Calculated properties

intermetallic SrIn2Al2 (space group No. 44) was studied in PET-OMat-S (machine-learned potential), where its volume per atom equals 26.0 Å3/atom.
Within HSE06@PBE, a neutral Ge interstitial in ordered MgGe0.5Si0.5O3 (space group No. 146) (periodic cell with 40 atoms) is found to have a computed widest DOS gap near the Fermi level E_F of 3.033 eV and a computed energy gap between occupied and unoccupied states of 3.033 eV.
Within PBEsol, copper (space group No. 225) is found to have a lattice parameter along the a axis of 3.568 Å, a D_calc of 9.290 g/cm3, an average nearest-neighbor distance ⟨d_NN⟩ of 2.523 Å and an avg. distance from Cu to its 12 NNs of 2.523 Å. In experiments on it, a = 3.615 Å (fcc) and the density is 8960 kg/m³ (at STP).
Within PBE, Ga-site Zn (site 2 of 2) in Ga2AlP3 (gallium aluminum phosphide) (space group No. 156) (1 of 8 replaced) is found to have a lattice parameter along the a axis of 3.883 Å, a unit-cell edge length c of 9.555 Å, an average distance from the impurity site to the 4 nearest atoms of 2.377 Å and a relative change in mean atomic volume of -0.297 %.
Within PET-OMat-S (machine-learned potential), HfTaNbC3 (hafnium tantalum niobium carbide) (space group No. 44) (remark: without LO-TO splitting) is found to have a maximum zone-center phonon frequency (no LO-TO splitting) of 631 cm^-1.
hexagonal gallium(II) telluride (space group No. 194) was studied in vdW-DF-cx, where its computed electronic band gap equals 0.00 eV. When GaTe (P63/mmc) is measured, the smallest direct gap is 1.45 eV (film, optical transmission).
Within PBEsol, the (100) surface of ordered AlP0.8As0.2 (space group No. 82) (slab thickness = 4.4 Å) is found to have an ionization potential of 5.18 eV.
Within PBE, the (11-20) surface of NbTiN2 (space group P3m1) (8.0 Å film) is found to have an electron work function of 3.52 eV.